## Pt
r2SCAN results
volume: 15.3 Å³ per atom
measured: volume 15.08 Å³/atom (diffraction)